DFT results

Calculations on Ni3ZnNb2O9 (P3c1) with r2SCAN yield a magnetic moment of 0.00 μB per atom.
Calculations on FePd (R-3m, rhombohedral) with PBEsol yield a magnetic moment of 1.60 μB per atom. In experiments on FePd (alloy, Fm-3m), the saturation moment per atom is 1.685 μB (magnetic induction).
Calculations on NbCo2Ni (Pmm2, orthorhombic) with PBEsol yield a magnetic moment of 0.57 μB per atom.
Calculations on MoCrB4 (P6/mmm) (+0.75% uniaxial strain along [1-100]) with PBEsol yield a magnetic moment of 0.00 μB per atom.
With r2SCAN, we obtain for pyrophanite (MnTiO3) (R-3) (remark: not the ground state) a magnetic moment of 1.00 μB per atom.
With PBE, we obtain for Cu2Sb-type MnAlGe a magnetic moment of 0.63 μB per atom. Measurements on it find a saturation moment per atom of 0.567 μB (Cu2Sb type).
Calculations on HfNi12Ga3 (P4/mmm, tetragonal) (biaxially strained by -1% in the (001) plane) with PBE yield a magnetic moment of 0.01 μB per atom.
Calculations on a sheet of Ge2WCrTe6 (+1.2% biaxial strain in its plane) with PW91 yield a magnetic moment of 0.25 μB per atom.
With PBEsol, we obtain for Co3Pd2 (I4/mmm) (spins alternating (100) planes) a magnetic moment of 0.00 μB per atom.
Calculations on ScMn2SbO6 (R3, rhombohedral) with LDA (remark: not the ground state) yield a magnetic moment of 1.00 μB per atom.
With PBEsol, we obtain for Fe3Pt2Ni3 (P4mm) a magnetic moment of 1.38 μB per atom.
With r2SCAN, we obtain for Mo3Ru6Co (P3m1, trigonal) (biaxially strained by -2.25% in the (0001) plane) a magnetic moment of 0.18 μB per atom.